Pt8Ge3Si5 (space group No. 6), N(i)^{×} center, 32-atom supercell, referenced to the pure elements; r2SCAN; formation energy: 2.05 eV
InGaSe2 (space group No. 6), ultrathin sheet, thickness of 2 layers; SevenNet-l3i5+D3(BJ) (machine-learned potential); cleavage energy: 0.30 J/m²
NaCO2 (space group No. 14); r2SCAN; lattice constant a: 3.419 Å; lattice constant b: 5.244 Å; lattice constant c: 10.32 Å; density: 2.407 g/cm³; mean distance to the nearest neighbour: 1.522 Å; β of the conventional cell: 92.03 ° [experiment: a = 3.482, b = 5.262, c = 10.432 Å (X-ray powder diffraction, on the paper's own axes)]
Al6P3As2Sb (space group C2), (100) surface, 18.0 Å film; LAK; computed smallest direct gap: 1.343 eV
silicon (Si); HSE06; computed widest gap near the Fermi level: 1.212 eV; computed gap between filled and empty levels: 1.212 eV [experiment: band gap = 1.1 eV (crystalline)]
rhombohedral zinc indium sulfide, ultrathin sheet, 1 ML; PBE+D3 (remark: doubtful); work function: 3.94 eV
Si4GeC3 (space group P-43m), neutral C vacancy, 32-atom cell; PBE; mean outward shift of the defect site's first shell of neighbours: 0.084 Å; largest shift of a host atom: 0.424 Å
silver subfluoride (Ag2F) (space group No. 164), (11-20) slab, 5.8-Å-thick slab; LDA; surface energy: 1.02 J/m²
Al2B2P3Sb (space group P1); PBEsol; lattice constant a: 3.418 Å; lattice constant b: 6.370 Å; lattice constant c: 6.574 Å; density: 3.554 g/cm³; mean distance to the nearest neighbour: 2.110 Å; mean distance from P to its nearest neighbour: 1.993 Å
InBNSb(11-20) surface (space group No. 156), 7.2-Å-thick slab; r2SCAN (remark: doubtful: it includes the strain energy of another functional's geometry); surface energy: 0.32 J/m²
Ni3Sn-type ZrNi3, Zr(Ni)^{×} center, Ni-rich case, periodic cell with 24 atoms; PBEsol; formation energy: 4.15 eV
InGa2SbBi2 (space group No. 156); LAK; density of states within about 0.4 eV of the Fermi level: 0.074 states/eV per atom